DFT results

crystal; symmetry; case; theory; remark; result; measured
C4H4N6Te5; P21/c, No. 14; -; r2SCAN+D3(BJ); -; mean electron effective mass 1.93 m_e; -
Hf4Fe3Co; Pmmm, No. 47; -; SevenNet-l3i5 (machine-learned potential); -; bulk modulus 173 GPa; -
CaSc2Zn6; P6/mmm, No. 191; -; optB88-vdW; -; formation energy -0.35 eV/atom; -
Sr2Pt3LiSn4; P-4m2, No. 115; -; DFT (PBEsol); doubtful; density of states within about 0.2 eV of the Fermi level 0.459 states/eV per atom; -
Ag5Pd3; P2/m; -; AM05; -; density of states within about 0.2 eV of the Fermi level 0.398 states/eV per atom; -
HfRh5; Cmmm; +1% biaxial strain in the (001) plane; hybrid DFT (HSE06); -; volume 14.6 Å³/atom; -
Ti3Sn2N5; C2/m, No. 12; -; DFT (r2SCAN); -; volume 12.5 Å³/atom; -
In2Ga2ZnCuO8; Pm, No. 6; +2% uniaxial strain along [010]; MS0; doubtful: the gap is so narrow that the bands may be crossed or inverted; calculated band gap 0.14 eV; -
Mg2Al; Pnma, No. 62; -; OFR2; -; "density of states within about 0.4 eV of the Fermi level 0.383 states/eV per atom; energy relative to the C2/c structure 13.16 meV/atom"; -
BaMg2Si2O7; C2/c, No. 15; -1% uniaxial strain along [100]; DD-r2SCANH; -; calculated band gap 8.64 eV; -
C7H4Cl2O; P21, No. 4; -1.5% biaxial strain in the (001) plane; HSE06+D3; -; mean electron effective mass 3.37 m_e; -
tetragonal dimolybdenum boride; -; -; DFT (r2SCAN); -; volume 12.2 Å³/atom; volume = 12.15 Å³/atom (diffraction)
Ag2CdSiTe4; Aem2, No. 39; -; DFT (r2SCAN); -; "density 5.648 g/cm³; mean distance to the nearest neighbour 2.646 Å; lattice constant a 8.911 Å; lattice constant b 8.978 Å; lattice constant c 12.74 Å"; -
Zn4Sn2S3Se3; Cm, No. 8; -; DFT (PBEsol); -; "shear modulus (Hill average) 12.07 GPa; Young's modulus (Hill average) 29.68 GPa; Poisson's ratio (Hill average) 0.230; longitudinal speed of sound in a polycrystal 2.820 km/s; transverse speed of sound in a polycrystal 1.671 km/s"; -
C16H8Te3; P212121; -; rVV10; doubtful; hole mass (harmonic mean over directions) 2.288 m_e; -
WCr2PtN; P4/mmm, No. 123; -; DFT (LDA); doubtful: it includes the strain energy of another functional's geometry; formation energy -0.37 eV/atom; -
SnSi6C3Ge4; Cm; +1.5% uniaxial strain along [100]; MS-B86bl; -; calculated band gap 0.00 eV; -
LaYH2I4; C2/m; on the lattice of LaScH2I4; r2SCAN+D3(BJ); -; calculated smallest direct gap 3.347 eV; -
NaPbMnH6; F-43m; -; DFT (r2SCAN); -; "density of states within about 0.2 eV of the Fermi level 0.323 states/eV per atom; spin polarisation near the Fermi level -99.98 %; largest spin moment on one atom 2.276 μB"; -
TlICl6; R-3m; -; r2SCANh; -; calculated smallest direct gap 2.933 eV; -
ordered In2S0.5Te2.5; C2/m, No. 12; -; HISS; doubtful: the result may owe much to the strain of another method's geometry; density of states within about 0.2 eV of the Fermi level 0.321 states/eV per atom; -
AlB6As7; R3, No. 146; -; SOGGA; -; formation energy 0.03 eV/atom; -
strontium ferromolybdate (Sr2FeMoO6); P4/mmm, No. 123; P4/mmm order with 33% unlike pairs; DFT (r2SCAN); -; calculated band gap 0.00 eV; Sr2FeMoO6 (double perovskite, P4/mmm): band gap = 0 eV (metallic, no gap)
NaAgTa2N4; P1, No. 1; -; DFT (PBEsol); -; mean electron effective mass 0.54 m_e; -
RhPd4Zn5; P4/mmm; -; DFT (PBEsol); -; density of states within about 0.2 eV of the Fermi level 0.272 states/eV per atom; -
PdCu2F5; C2/m, No. 12; -; hybrid DFT (HSE06); doubtful: the k-mesh, or the interpolation on it, may be too coarse; density of states within about 0.2 eV of the Fermi level 0.039 states/eV per atom; -
Y2Pt5P2; P4/mmm; on the lattice of Y2Rh5P2; DFT (PBEsol); -; density of states within about 0.2 eV of the Fermi level 0.337 states/eV per atom; -
In3Al4As4Sb3; R3m, No. 160; -; SevenNet-0 (machine-learned potential); without LO-TO splitting; highest zone-center phonon frequency 316 cm-1; -
SiGeO4; Cmmm; -; DFT (r2SCAN); doubtful: two programs disagree under PBEsol; "Poisson's ratio (Hill average) 0.234; longitudinal speed of sound in a polycrystal 9.920 km/s"; -
Fe2Mn3Pt; P-3m1, No. 164; -3.6% biaxial strain in the (0001) plane; DFT (PBEsol); doubtful; energy relative to the unstrained cell 50.32 meV/atom; -
NbCr4Mo2; R-3m, No. 166; -; DFT (r2SCAN); -; density of states within about 0.2 eV of the Fermi level 0.595 states/eV per atom; -
SnIn4S7; P-3m1, No. 164; -; DFT (LDA); doubtful: the gap is so narrow that the bands may be crossed or inverted; calculated band gap 0.05 eV; -